| formula | symmetry | case | method | remark | result | observed |
|---|---|---|---|---|---|---|
| PtSbS | P213 | - | r2SCAN meta-GGA | - | optical reflectance for 589 nm light 37.77 %; refractive index at 589 nm 3.340; refractive index at 193 nm 1.880; optical extinction coefficient at a wavelength of 193 nm 2.068 | - |
| GaBPAs | R3m | +1.2% biaxial strain in the (0001) plane | GW (G0W0 from r2SCAN) | - | computed energy gap 1.57 eV | - |
| K2NiPbO4 | P2/m | FM spin arrangement | HISS | - | net spin moment 0.25 μB/atom | - |
| Fe7Ga | I4/mmm | - | TPSS | - | average DOS within approximately ±0.2 eV of the Fermi level 0.610 states/eV per atom; spin polarization near the Fermi level -16.62 %; maximum site-projected spin moment 2.415 μ_B | - |
| CuNi | Pmma | - | SevenNet-l3i5 (machine-learned potential) | - | bulk modulus B 155 GPa | - |
| Ba3CaSe4 | P4/mmm | - | PET-OMat-S (machine-learned potential) | - | polycrystalline shear modulus in the Voigt-Reuss-Hill approximation 22.08 GPa; VRH Young's modulus 55.24 GPa; stiffness matrix element C11 64.57 GPa; stiffness matrix element C12 31.95 GPa; stiffness matrix element C13 14.14 GPa; stiffness matrix element C33 82.94 GPa | - |
| seleninyl fluoride (SeOF2) | P21/m | - | r2SCAN+D3(BJ) | doubtful: two programs disagree under rev-vdW-DF2 | atomic volume 15.3 A^3/atom | SeOF2 (Pca21): volume 16.44 Å³/atom (diffraction) |
| InGa3As2Bi2 | Pmm2 | fixed InGa3As2Sb2 cell | DFT-LDA | - | computed energy gap 0.00 eV | - |